Calculated properties

| crystal | symmetry | system | theory | remark | result | lab value |
|---|---|---|---|---|---|---|
| lautite (CuAsS) | - | - | PBEsol | - | longest S bond length in the first coordination shell 2.281 Å | - |
| SnSi2Ge3 | Imm2, orthorhombic | - | PBE | - | calculated VBM–CBM gap 0.22 eV | - |
| Ca2NI | R-3m, rhombohedral | -3% [11-20] uniaxial strain | PBEsol+D3(BJ) | - | calculated minimum direct energy gap 2.185 eV | - |
| Cs2AgAsCl6 | Fm-3m, cubic | lattice fixed to that of Cs2AgSbCl6 | HSE06 | - | calculated VBM–CBM gap 2.41 eV | - |
| intermetallic BaPt5 | P6/mmm, hexagonal | +1.5% biaxial (0001) strain at constant perpendicular cell length | r²SCAN | - | calculated VBM–CBM gap 0.00 eV | - |
| α-NiS | P6_3/mmc, hexagonal | +1.5% [1-100] uniaxial strain | PBE | - | cell volume per atom 13.4 Å^3/atom | unstrained NiS (P63/mmc): volume 13.71 Å³/atom (300 K, diffraction) |
| intermetallic Li2MgCo | P-42m, tetragonal | - | PBE | - | max. atomic spin moment ms 1.400 Bohr magnetons | - |
| Ti2Fe4O9 | Cc | - | PBE+U | - | ΔHf -2.37 eV/atom | - |
| Al4P3As | I-42m, tetragonal | +1% biaxial (001) strain at constant perpendicular cell length | PBEsol | - | average nearest-neighbor distance 2.395 Å; min. P–1NN distance 2.383 Å; longest P bond length in the first coordination shell 2.394 Å | - |
| full-Heusler Li2NaSb | Fm-3m | - | LDA | - | density 3.584 g/cc; average nearest-neighbor distance 2.879 Å; a-axis lattice constant 6.649 Å; Sb-site bond length averaged over the 8 nearest neighbours 2.879 Å | - |
| cesium cobalt bromide Cs3CoBr5 | I4/mcm, tetragonal | +2% (001) biaxial strain | LDA | - | cell volume per atom 35.6 Å^3/atom | unstrained Cs3CoBr5 (I4/mcm): volume 37.39 Å³/atom (diffraction) |
| strontium cadmium iridium oxide Sr3CdIrO6 | R-3c, rhombohedral | -1.6% (0001) biaxial strain | LDA | - | magnetic moment per atom 0.05 μ_B/atom | - |
| scandium aluminum nitride Sc2AlN3 | R3, rhombohedral | - | PET-OMat-S+D3(BJ) (machine-learned potential) | - | bulk elastic modulus 151 GPa | - |
| GaBNP | P-6m2 | - | r²SCAN+D3(BJ) | - | cell volume per atom 15.4 Å^3/atom | - |
| MoAsF | R3m | +2.25% uniaxial strain along [1-100] | LDA | - | cell volume per atom 15.5 Å^3/atom | - |
| simple cubic Sn | - | - | PBE | doubtful | near-Fermi-level density of states (DOS, window half-width ≈ 0.2 eV) 0.597 states/eV per atom; mean Fermi velocity ⟨vF⟩ 13.07 10⁵ m/s | - |
| gallium aluminum phosphide GaAlP2 | P-4m2, tetragonal | - | PET-OMat-S (machine-learned potential) | - | cell volume per atom 20.9 Å^3/atom | - |
| cobalt selenide CoSe | P6_3/mmc, hexagonal | at p = 6 GPa | PBE | - | lowest zone-center optical phonon frequency (negative if imaginary) 109.1 cm⁻¹ | - |
| V3Pd20B6 | Fm-3m | - | PBE | - | ΔHf -0.21 eV/atom | - |
| Al2PAs | R-3m | - | LDA | doubtful | mean Fermi velocity ⟨vF⟩ 8.002 10⁵ m/s | - |
| indium scandium zinc oxide InScZnO4 | R3m, rhombohedral | -1% (0001) biaxial strain | SevenNet-l3i5 (machine-learned potential) | - | energy relative to the unstrained structure 2.395 meV/atom; avg. in-plane stress (+ = tension) -2.981 GPa | - |
| intermetallic RuFe2Pd | P4/mmm, tetragonal | ε = -2.4% along [100], all other strain components zero | PBEsol | doubtful | near-Fermi-level density of states (DOS, window half-width ≈ 0.4 eV) 1.267 states/eV per atom; max. atomic spin moment ms 2.748 Bohr magnetons; energy relative to the unstrained structure 6.248 meV/atom; applied uniaxial stress (σ > 0 for tension) -6.203 GPa | - |
| lithium tantalum niobium oxide Li2TaNbO6 | I4mm, tetragonal | +1.5% biaxial (001) strain at constant perpendicular cell length | PBEsol | - | energy relative to the unstrained structure 6.195 meV/atom; avg. in-plane stress (+ = tension) 5.247 GPa | - |
| intermetallic Ag2CuSn | P2_1/m, monoclinic | - | PBEsol+D3(BJ) | doubtful: it includes the strain energy of another functional's geometry | ΔHf 0.03 eV/atom | - |